DFT results

crystal; symmetry; system; functional; result; experimental value
ordered Zr0.5Ti0.5Si2; #22; shear strain of +1.5% between the [100] and [010] directions; GGA-PBE; "density of states within about 0.2 eV of the Fermi level 0.354 states/eV per atom; energy relative to the unstrained cell 1.037 meV/atom; shear stress 1.438 GPa"; -
hexagonal FeGe; #191; -; LDA; "density of states within about 0.2 eV of the Fermi level 0.839 states/eV per atom; spin polarisation near the Fermi level -62.40 %; largest spin moment on one atom 1.199 μB"; ordered moment = 1.5 μB (B35-type hexagonal kagome (CoSn type), single crystal, for Fe, neutron scattering)